First-principles data

(101)-oriented Ag1 In4 Rh5 surface (P4/mmm, No. 123), 9.4 Å thin film by r²SCAN+D3(BJ)-ATM → calculated E_g 0.0 eV
FeCo4Ga5 (P4/mmm), (110) surface, 8.0 Å film by HSE06 → calculated E_g 0.0 eV
Sb1 Ta1 Ti1 (I4/mmm, No. 139) by HSE06 → calculated E_g 0.0 eV
Fe1 Ge2 (P42/mnm, No. 136) by TPSSh (remark: doubtful) → calculated E_g 0.5 eV [lab value: Fe1 Ge2 (I4/mcm): band gap 0 eV (metallic, no gap)]
(110)-oriented Cu1 O4 Y2 surface (Cmce, No. 64), 9.8 Å thin film by HSE06 → calculated E_g 1.0 eV
(110)-oriented Au1 C2 Cs1 surface (P4/mmm, No. 123), 10.0 Å thin film by HSEsol → calculated E_g 2.7 eV
Sc2 Te1 (C2/m, No. 12) by HSE12s → calculated E_g 0.0 eV
Nb2C (P-3m1), (10-10) surface, 8.1 Å film by PBEsol → calculated E_g 0.0 eV [lab value: bulk NbC0.5 (alloy, orthorhombic): band gap 0 eV (a metal, no gap)]